Simulation summary

When GaBP2 (P-4m2) (+1.6% uniaxial strain along [100]) is calculated with evGW@r²SCAN, the calculated direct band gap is 1.579 eV.
We ran RS-DDH on Sn2O3 (P2_1/c) (under biaxial strain of -2.25% in the (001) plane, other dimensions fixed) and found that its calculated direct band gap is 2.540 eV.
We ran LDA on GeSiN2O (Cm) (+1% biaxial strain in the (001) plane) and found that its calculated direct band gap is 3.727 eV.
When Sb2S2Se (R-3m) is calculated with r²SCAN+D3(BJ), the calculated direct band gap is 0.659 eV. As measured, Sb2S2Se (alloy, Pnma) has a band gap of 1.42 eV (film, optical transmission).
When hexagonal CdSe is calculated with HSE06, the calculated direct band gap is 1.569 eV. In experiments on CdSe (P63mc), the band gap is 1.75 eV (n-type).
When GeSiO4 (Cmmm) is calculated with HSEsol, the calculated direct band gap is 5.180 eV.
We ran PBEsol on BaSr5Si2O10 (Fmm2) (under biaxial strain of -3.6% in the (001) plane, other dimensions fixed) and found that its calculated direct band gap is 3.724 eV.
When Ge3Si7 (Imm2) (ε = +1% along [010], all other strain components zero) is calculated with PBEsol, the calculated direct band gap is 0.286 eV.
We ran WC on Ga2AlP2As (I-4m2) (at 1 GPa) and found that its calculated direct band gap is 1.389 eV.
We ran HISS on SrSn4Se5 (Immm) and found that its calculated direct band gap is 0.644 eV and its harmonic mean of the directional hole effective masses is 0.108 m0.
When NaYAs2O7 (C2) is calculated with DSH, the calculated direct band gap is 8.212 eV.
We ran HSE06 on CsAg2Br3 (Immm) and found that its calculated direct band gap is 3.241 eV.
We ran WC on RbKCa2As2 (P4mm) and found that its calculated direct band gap is 1.439 eV.
When BeAgAuGeS4 (I-4) is calculated with HSE06, the calculated direct band gap is 1.471 eV.
We ran HSE06 on cubic Y2O3 (Ia-3) and found that its calculated direct band gap is 5.716 eV. Experiment gives it a band gap of 5.6 eV (approximate).
We ran PBEsol+D3 on In2Ga2AsP2Sb (P2) (at 2 GPa) (remark: doubtful: the gap is so narrow that the bands may be crossed or inverted) and found that its calculated direct band gap is 0.139 eV.
We ran HSE06 on Sb2Se3 (P21/m) and found that its calculated direct band gap is 0.635 eV. In the lab, Sb2Se3 (phase not stated) shows a smallest direct gap of 1.17 eV (polycrystal, stoichiometric).
We ran TPSS on chalcopyrite BeSiN2 (I-42d) and found that its calculated direct band gap is 3.567 eV.
When Cd2ZnS3 (P63mc) is calculated with GW (G₀W₀@r²SCAN), the calculated direct band gap is 2.490 eV.
When Mg2CdHg4S7 (R3m) (+0.5% biaxial strain in the (0001) plane) is calculated with PBEsol, the calculated direct band gap is 0.158 eV.
When B2Al4P5As (P3m1) (+0.75% biaxial strain in the (0001) plane) is calculated with MS2, the calculated direct band gap is 1.182 eV.
When SiO2 (P2_1/c) ((100) biaxial strain, ε = +1.5%) is calculated with optB86b-vdW, the calculated direct band gap is 5.548 eV. In the lab, unstrained SiO2 (P42/mnm) shows an optical gap of 8.75 eV (single crystal, 290 K, optical absorption threshold).
We ran HSE03 on Sc3AsS2Se4 (Cm) (uniaxially strained by +2.25% along [010]) and found that its calculated direct band gap is 1.491 eV.
When wurtzite ZnO (P6_3mc) is calculated with rev-vdW-DF2, the calculated direct band gap is 0.735 eV. Experiment gives ZnO (P63mc) a band gap of 3.37 eV (300 K).
When GaB2NAs2 (P3m1) is calculated with HSEsol, the calculated direct band gap is 0.770 eV.
We ran LDA on K2PbGeBr6 (R3) (pressure: 6 GPa) and found that its calculated direct band gap is 2.894 eV.
We ran vdW-DF-cx on SrMg3O4 (Cmmm) (in the unit cell of CaMg3O4) and found that its calculated direct band gap is 3.673 eV.
We ran HSE06 on Pb3S2Se (C2/c) (-2.4% biaxial strain in the (001) plane) and found that its calculated direct band gap is 0.704 eV, its E_strain is 8.454 meV/atom and its average of the two in-plane principal stresses (tension taken as positive) is -2.091 GPa.
When MgLu2SiO6 (I4/m) is calculated with LAK, the calculated direct band gap is 4.650 eV.
We ran B3PW91 on AgAlSe2 (P4_2/m) and found that its calculated direct band gap is 4.097 eV. In the lab, AgAlSe2 (chalcopyrite, I-42d) shows a band gap of 2.55 eV.
When BeZnSe2 (I-42d) is calculated with HSE06, the calculated direct band gap is 3.618 eV.
When KAgF6 (R-3m) (pressure: 1.5 GPa) is calculated with HSE06, the calculated direct band gap is 3.429 eV.